Simulation summary

1. CaPt (space group P63/mmc): r²SCAN cell volume per atom 24.1 Å³/atom
2. NaNdO2 (space group I41/amd): r²SCAN cell volume per atom 15.4 Å³/atom
3. LuPaIr2 (space group Pmc2_1, orthorhombic): r²SCAN cell volume per atom 20.4 Å³/atom
4. WTeSe (space group Cm): r²SCAN+rVV10 cell volume per atom 23.4 Å³/atom
5. Hf2NiIr5 (space group P4/mmm, tetragonal): r²SCAN cell volume per atom 14.9 Å³/atom
6. HgSiF6 (space group R-3): r²SCAN+rVV10 cell volume per atom 12.0 Å³/atom
7. PaO2F (space group P-3m1, trigonal): r²SCAN+rVV10 cell volume per atom 14.1 Å³/atom
8. KBaAg2Te4 (space group P4mm, tetragonal): r²SCAN+rVV10 cell volume per atom 30.7 Å³/atom
9. Cs2Rh2Sn3O10 (space group C2/m, monoclinic): r²SCAN cell volume per atom 14.1 Å³/atom
10. CaPb2F6 (space group I4/mmm, tetragonal): r²SCAN cell volume per atom 16.0 Å³/atom
11. LiBeH3 (space group Pnma, orthorhombic): GGA-PBE cell volume per atom 6.2 Å³/atom [experimental value: volume 6.30 Å³/atom (diffraction)]
12. SmMgSn (space group I4/mmm, tetragonal): r²SCAN cell volume per atom 26.6 Å³/atom
13. Mn5Co3As2 (space group P4_2/mmc, tetragonal): r²SCAN cell volume per atom 13.6 Å³/atom
14. SrAuGaGe2 (space group I4mm, tetragonal): r²SCAN cell volume per atom 21.5 Å³/atom
15. FeCO3 (space group C2/c, monoclinic): r²SCAN+U+rVV10 cell volume per atom 9.7 Å³/atom [experimental value: FeCO3 (R-3c): volume 9.75 Å³/atom (diffraction)]
16. BaAgO2 (space group P4/mmm, tetragonal): GGA-PBEsol cell volume per atom 16.3 Å³/atom